Q: What does r²SCAN+rVV10 give for MoNb₅ (No. 123)?
A: The volume is 17.4 Å3/atom.

Q: What does r2SCAN give for Ga₂Pd₂Mg₇ (No. 12)?
A: The volume is 18.4 Å3/atom.

In experiments on AlNa3Te3 (P21/c), the volume is 31.50 Å³/atom (diffraction).
Task: estimate the r2SCAN result for AlNa₃Te₃ (No. 14).
Answer: volume 31.2 Å3/atom

Task: estimate the HSEsol result for V₂HfO₆ (No. 60).
Answer: volume 9.9 Å3/atom

Measurements on NiNaO2 (C2/m) find a volume of 9.98 Å³/atom (diffraction).
Task: estimate the r²SCAN+U result for O'3-NiNaO₂ (No. 12).
Answer: volume 9.8 Å3/atom

Q: What does r²SCAN+rVV10 give for SnCaTeO₆ (No. 149)?
A: The volume is 13.3 Å3/atom.

Q: What does r2SCAN give for SnLa₂Te (No. 15)?
A: The volume is 35.5 Å3/atom.

Q: What does r²SCAN0 give for TaTi₇Zn₈F₄₈ (No. 148)?
A: The volume is 13.1 Å3/atom.

Task: estimate the r2SCAN result for AlNd₂Ge₂As₄ (No. 12).
Answer: volume 23.1 Å3/atom

Task: estimate the r²SCAN+rVV10 result for UH₂Br₂ (No. 12).
Answer: volume 17.9 Å3/atom

Task: estimate the r2SCAN result for Sn₃Be₈AuSi₄As₁₆ (No. 82).
Answer: volume 20.3 Å3/atom

Measurements on Mn3WO6 (R-3) find a volume of 11.96 Å³/atom (diffraction).
Q: What does r²SCANh give for Mn3WO6 (R-3)?
A: The volume is 11.8 Å3/atom.

Task: estimate the r2SCAN result for Ga₅Ni₃Sc₂ (No. 36).
Answer: volume 14.9 Å3/atom

Q: What does r2SCAN give for Al₂NiZr₆ (No. 189)?
A: The volume is 20.3 Å3/atom.

Measurements on V3SrO7 (Pmmn) find a volume of 13.44 Å³/atom (250 K, diffraction).
Q: What does r²SCAN+U give for V₃SrO₇ (No. 59)?
A: The volume is 13.6 Å3/atom.

Task: estimate the r2SCAN result for Zr4CuO2 (R-3m).
Answer: volume 15.6 Å3/atom

Task: estimate the r2SCAN result for InPdPr (No. 189).
Answer: volume 23.6 Å3/atom

Task: estimate the r2SCAN result for Ce2Ru3Ir3B4 (P2/m).
Answer: volume 13.3 Å3/atom

Q: What does r²SCAN+rVV10 give for BaBe2N2 (I4/mcm)?
A: The volume is 13.3 Å3/atom.

Q: What does r2SCAN give for WNiP2 (P63/mmc)?
A: The volume is 13.4 Å3/atom.

Task: estimate the PBEsol result for Al₁₆Pd₇Zr₆ (No. 225).
Answer: volume 16.1 Å3/atom

Task: estimate the PBEsol result for Ni₁₂ScB₆ (No. 36).
Answer: volume 9.7 Å3/atom

Measurements on Pb2SiSe4 (P21/c) find a volume of 27.97 Å³/atom (diffraction).
Task: estimate the r2SCAN result for Pb₂SiSe₄ (No. 14).
Answer: volume 29.9 Å3/atom

Q: What does r2SCAN give for V₂Nb₃Ge₃ (No. 193)?
A: The volume is 15.4 Å3/atom.

Measurements on MnDy2BaO5 (Pnma) find a volume of 14.22 Å³/atom (diffraction).
Task: estimate the r²SCAN+U result for MnDy₂BaO₅ (No. 62).
Answer: volume 14.1 Å3/atom

Q: What does r²SCAN+rVV10 give for SnKO₂ (No. 2)?
A: The volume is 17.0 Å3/atom.

When MoCaO4 (I41/a) is measured, the volume is 12.98 Å³/atom (diffraction).
Task: estimate the r²SCANh result for powellite (MoCaO₄).
Answer: volume 12.9 Å3/atom

Task: estimate the r²SCAN+rVV10 result for SnCa₃Te₄ (No. 123).
Answer: volume 32.1 Å3/atom

Q: What does r2SCAN give for K₄As₂Se₅ (No. 8)?
A: The volume is 35.9 Å3/atom.

Task: estimate the r²SCAN+rVV10 result for Ga₂Te₃ (No. 167).
Answer: volume 27.5 Å3/atom

When MnCoCa3O6 (R-3c) is measured, the volume is 11.58 Å³/atom (diffraction).
Task: estimate the r2SCAN result for MnCoCa₃O₆ (No. 167).
Answer: volume 11.4 Å3/atom

Task: estimate the vdW-DF-cx result for Sb₄BO₁₆PS₂ (No. 8) (no spin).
Answer: volume 13.6 Å3/atom